First-principles data

HSE06 gives a (110)-oriented surface of TiVO4 (Pmc2_1) (thickness t = 10.4 Å) a magnetization M of 0.17 Bohr magnetons per atom.

HSE06 gives gamma-GaSe (R3m) a calculated maximum bandgap in the neighbourhood of the Fermi energy of 1.847 eV and a calculated occupied-unoccupied gap of 1.847 eV. As measured, it has a band gap of 2.01 eV (295 K, photoluminescence peak).

HSE06 predicts that Ca10PbSb5 (Amm2) (far pair) has a density of electronic states g(E) within roughly 0.4 eV on either side of the Fermi level of 0.212 states/eV per atom.

PBEsol predicts that a neutral Ta vacancy in NaBa3Ta2O9 (P-3m1) (45-site supercell, all Δμ = 0 relative to the elemental phases) has an E_form of 15.17 eV.